Computed values

* Cd, slab cut parallel to the (111) plane, thickness t ≈ 13 Å: PW91 calculated band gap 0.00 eV
* NbW3Se8 (No. 25), W-site Bi (BiW) (site 3 of 3), site fraction 1/6: PBE+D3(BJ) lattice constant a 3.419 Å, lattice constant b 12.45 Å, lattice constant c 5.925 Å, mean distance from the doped site to its 6 nearest neighbours 2.768 Å, change in volume per atom 4.861 %
* zinc-blende AlAs (F-43m): PBE volume 23.6 Å³ per atom [experimental value: volume 22.67 Å³/atom (diffraction)]
* (100) Zn3S2Se surface (No. 44), d_slab = 7.7 Å: LDA ionization potential 6.12 eV
* AlGaSb2 (P3m1): optB88-vdW (remark: doubtful: the gap is so narrow that the bands may be crossed or inverted) calculated band gap 0.14 eV
* (11-20) ordered AlP0.5As0.25Sb0.25 surface (No. 160), d_slab = 6.1 Å: LDA (remark: doubtful: the gap is so narrow that the bands may be crossed or inverted) calculated band gap 0.11 eV
* defect chalcopyrite CdGa2Se4 (I-4): LDA volume 24.4 Å³ per atom [experimental value: volume 25.28 Å³/atom (diffraction)]
* (11-20) Ga2AlP3 surface (No. 156), d_slab = 3.9 Å: PBE mean distance to the nearest neighbour 2.303 Å, distance between the film's outermost nuclei 2.344 Å, shortest distance between two atoms 2.301 Å
* (11-20) In3PAsSb surface (No. 156), d_slab = 8.7 Å: PBEsol surface energy 0.47 J/m²
* Ga3AlN4 (Cm), neutral Ga vacancy (site 2 of 3), 32-atom cell: HSE06 (remark: doubtful) calculated widest gap near the Fermi level 1.269 eV [experimental value: Al0.25Ga0.75N (alloy, amorphous): optical gap 4.1 eV (film, from transmission cutoff near 300 nm, UV-visible transmission)]
* ordered Hf0.5Ti0.5Si2 (No. 38), neutral Ti-on-Si antisite (TiSi) (site 4 of 4), 30-site supercell: PBEsol mean outward shift of the defect site's first shell of neighbours 0.044 Å, largest shift of a host atom 0.098 Å
* (100) ordered Sn0.5Si0.5O2 surface (No. 113), d_slab = 11.3 Å: r²SCAN surface energy 1.06 J/m²
* C49 TiSi2 (No. 63): PBE density of states within about 0.4 eV of the Fermi level 0.285 states/eV per atom
* SnSi4Ge5 (Cm), B substituting for Si (site 4 of 4), 1 in 12: PBEsol density of states within about 0.4 eV of the Fermi level 0.090 states/eV per atom
* W2MoGe2Si4 (Fmm2), neutral Ge-on-Si antisite (next to 4 Ge, 1 Mo, 1 Si and 4 W), 27-atom cell, from the pure elements: PET-OMat-S (machine-learned potential) defect formation energy 0.61 eV
* Sn2GeSi11C2 (Cm): PBE density of states within about 0.4 eV of the Fermi level 0.190 states/eV per atom, energy of mixing from Ge3Si11C2 and Sn3Si11C2 in the Cm structure 32.75 meV/atom
* ordered Sr0.125Ca0.875 (No. 187): PBEsol volume 42.1 Å³ per atom
* Si2CGe (No. 156), neutral vacant Ge site (VGe), 36-site supercell: PBE density of states within about 0.4 eV of the Fermi level 0.179 states/eV per atom
* rock-salt ZrC (Fm-3m), (110) surface, 6.6 Å film: PBE density of states within about 0.2 eV of the Fermi level 0.243 states/eV per atom
* Ag2CoSn (No. 129): PET-OMat-S (machine-learned potential) energy of formation 0.09 eV per atom
* (11-20) Ca2P surface (No. 166), d_slab = 10.4 Å: PBE mean distance to the nearest neighbour 2.768 Å, distance between the film's outermost nuclei 8.521 Å, shortest distance between two atoms 2.694 Å
* tetragonal WSi2: PBE density of states within about 0.4 eV of the Fermi level 0.141 states/eV per atom
* Ta2Si (No. 140), Ta-site Nb (NbTa), site fraction 1/16: SevenNet-0 (machine-learned potential) substitution energy -0.05 eV
* (001) ordered W0.5Mo0.5 surface (No. 11), d_slab = 10.3 Å: r²SCAN density of states within about 0.2 eV of the Fermi level 0.679 states/eV per atom